Simulation summary

At the PBEsol level, tin monoxide (SnO) in No. 19 shows a computed minimum direct band gap of 0.575 eV. Measurements on SnO (P4/nmm) find a smallest direct gap of 2.5 eV.
According to HSE06, the (010) face of SSe₂Sr₃ in No. 71 (6.1 Å thick layer) has a computed minimum direct band gap of 3.483 eV.
At the PBEsol level, the (100) face of zinc silicate (Zn₂SiO₄) in No. 121 (11.8 Å thick layer) shows a computed minimum direct band gap of 2.559 eV. Experiment gives bulk Zn2SiO4 (willemite, R-3) a band gap of 5.4 eV.
At the HSE06 level, the (010) face of yttrium scandium aluminum oxide (Y₂ScAlO₆) in No. 14 (5.5 Å thick layer) shows a computed minimum direct band gap of 4.557 eV.
At the HSE06 level, the (112̄0) face of ordered Cd₀.₆Zn₀.₄S₀.₄Te₀.₆ in No. 160 (4.3 Å thick layer) shows a computed minimum direct band gap of 3.059 eV.
At the r2SCAN+D3(BJ) level, the (112̄0) face of silver indium selenide (AgInSe₂) in No. 160 (8.6 Å thick layer) shows a computed minimum direct band gap of 1.042 eV. In the lab, bulk AgInSe2 (chalcopyrite, I-42d) shows a band gap of 1.24 eV.
According to r2SCAN+rVV10, the (010) surface of GeO2 in Pna21 (10.8 Å film) has a computed minimum direct band gap of 2.860 eV. Experiment gives bulk GeO2 (rutile, P42/mnm) a band gap of 4.68 eV.
According to PBEsol, bismuth indium sulfide (BiInS₃) in No. 62 has a computed minimum direct band gap of 1.592 eV. Experiment gives BiInS3 (Pnma) a band gap of 1.3 eV (film, 500 nm, optical absorption).